GFN1-xTB (tight binding) run on Al5As4Sb (I-4), +2.25% uniaxial strain along [001] finished: average volume per atom = 22 Å^3/atom
Stillinger-Weber (force field) run on Hg3Zn3Se4Te2 (P3m1), -3% uniaxial strain along [0001] finished: average volume per atom = 27 Å^3/atom
r²SCAN run on SrPtCu4 (P-6m2) finished: average volume per atom = 16 Å^3/atom
WC run on α-iron disilicide finished: average volume per atom = 12 Å^3/atom [experimental value: volume 12.88 Å³/atom (diffraction)]
PBEsol run on Cu3SbTe4 (Fmm2), I-42m order finished: average volume per atom = 27 Å^3/atom
SOGGA run on BaNiGe2 (Cmcm) finished: average volume per atom = 21 Å^3/atom
PET-OMAD-S (machine-learned potential) run on Ca3LaS4 (Cmmm) finished: average volume per atom = 23 Å^3/atom
vdW-DF-C09 run on CoIr3 (Pm-3m), +2.4% biaxial strain in the (001) plane finished: average volume per atom = 14 Å^3/atom
PBEsol run on Pb2SnTiO6 (Fm-3m) finished: average volume per atom = 13 Å^3/atom
GFN1-xTB (tight binding) run on bronze-phase titanium dioxide finished: average volume per atom = 11 Å^3/atom [experimental value: TiO2 (P42/mnm): volume 10.40 Å³/atom (diffraction)]
CHGNet 0.3.0 (machine-learned potential) run on MnS (manganese sulfide) (P6_3/mmc) (remark: not the ground state; doubtful: it relaxed to a cell whose proportions differ from the given one's by over 8%) finished: average volume per atom = 13 Å^3/atom [experimental value: MnS (F-43m): volume 21.95 Å³/atom (diffraction)]
HSE06 run on Ag7Zn3 (C2/m), -2% biaxial strain in the (001) plane finished: average volume per atom = 17 Å^3/atom
rev-vdW-DF2 run on 3R-NbS2 (R3m), +3% uniaxial strain along [11-20] finished: average volume per atom = 19 Å^3/atom
PBEsol run on ordered Sc0.5In0.5BN2 (P4/mmm) finished: average volume per atom = 10 Å^3/atom
BEEF-vdW run on C6Cl4S6Os2 (C2/m), external pressure of 2 GPa finished: average volume per atom = 25 Å^3/atom
MACE-MPA-0 (machine-learned potential) run on BiSbTe2O7 (C2/m) finished: average volume per atom = 17 Å^3/atom
PBEsol run on Sr3SiO (Imma), +0.5% biaxial strain in the (100) plane finished: average volume per atom = 25 Å^3/atom [experimental value: unstrained Sr3SiO (Pnma): volume 25.54 Å³/atom (diffraction)]
r²SCAN run on Bi12HfO20 (I23), +3.6% equibiaxial strain in (001) finished: average volume per atom = 17 Å^3/atom
r²SCAN run on IrCu3Al3 (R3m) finished: average volume per atom = 14 Å^3/atom
PBEsol run on ordered Ga0.25Al0.75As0.5P0.5 (Pm), -1.5% strain applied along the [010] axis finished: average volume per atom = 21 Å^3/atom
PET-OMat-S (machine-learned potential) run on ordered Ba0.25Ca0.75S (Cmmm) finished: average volume per atom = 26 Å^3/atom
GFN1-xTB (tight binding) run on CSi7 (P-4m2) finished: average volume per atom = 19 Å^3/atom
GFN1-xTB (tight binding) run on MoSe2 (molybdenum diselenide) (P-6m2), external pressure of 1 GPa (remark: doubtful: it relaxed to a cell whose proportions differ from the given one's by over 8%) finished: average volume per atom = 21 Å^3/atom
r²SCAN run on Cd6S2SeTe3 (P3m1) finished: average volume per atom = 31 Å^3/atom
PBEsol run on VWIn (P3m1) finished: average volume per atom = 16 Å^3/atom
r²SCAN run on Cu2HgSiSeS2Te (Cm), +2% uniaxial strain along [001] finished: average volume per atom = 22 Å^3/atom
MACE-MPA-0 (machine-learned potential) run on CsFeSb (P4/nmm) (remark: doubtful: it relaxed to a cell whose proportions differ from the given one's by over 8%) finished: average volume per atom = 36 Å^3/atom
GFN1-xTB (tight binding) run on PtS (P42/mmc) (remark: doubtful: it relaxed to a cell whose proportions differ from the given one's by over 8%) finished: average volume per atom = 19 Å^3/atom [experimental value: volume 18.36 Å³/atom (diffraction)]
PBEsol run on Al6BAs7 (R3m), +1.5% equibiaxial strain in (0001) finished: average volume per atom = 22 Å^3/atom
PBEsol run on LaAlTiO5 (C2/c) finished: average volume per atom = 12 Å^3/atom
PET-OMat-S (machine-learned potential) run on CoCu (Pm-3m) finished: average volume per atom = 11 Å^3/atom
PET-MAD-S 1.6 (machine-learned potential) run on W4Mo3 (I4/mmm), -1% uniaxial strain along [110] finished: average volume per atom = 16 Å^3/atom